DFT results

With PBEsol, we obtain for GaAl4As5 (Imm2) a hole conductivity effective mass (directional harmonic mean) of 0.204 m₀, a G$_{VRH}$ of 40.20 GPa, a Young's modulus E in the Hill approximation of 101.6 GPa, a Poisson's ratio ν$_H$ in the Hill approximation of 0.264 and an empirical Vickers hardness estimate of 6.070 GPa.
Experimentally, unstrained FeNi3 (Pm-3m) has a saturation moment per atom of 1.183 μB (magnetic induction). Calculations on FeNi3 (I4/mmm) (on the lattice of FePd3) with r2SCAN yield a net magnetic moment μ of 1.41 μB/atom.
Calculations on SrMg$_4$Sc (F$\bar{4}$3m) (+2.4% uniaxial strain along [110], other dimensions held) with WC yield a density of states within about 0.2 eV of the Fermi energy of 0.881 states/eV per atom, a strain energy per atom of 3.272 meV atom⁻¹ and a uniaxial stress (tension positive) of 1.534 GPa.
Calculations on V3WGa2C2 (P3m1) with optB88-vdW (remark: doubtful: it includes the strain energy of another functional's geometry) yield a formation energy per atom of -0.42 eV/atom.
With LDA, we obtain for Zr2Se (P-3m1) a formation energy per atom of -0.90 eV/atom.
Calculations on Zn2PN3 (Cmc21) (-2% uniaxial strain along [100]) with PET-OMat-S (machine-learned potential) yield an average volume per atom of 10.7 Å³/atom.
Calculations on Hf5ZrGa3N3 (Cm) with GAM yield an average volume per atom of 15.8 Å³/atom.
Calculations on Ti2PdSb3 (P-4m2) with PBEsol yield a lowest zone-centre optic mode frequency (negative when imaginary) of 59.54 cm-1.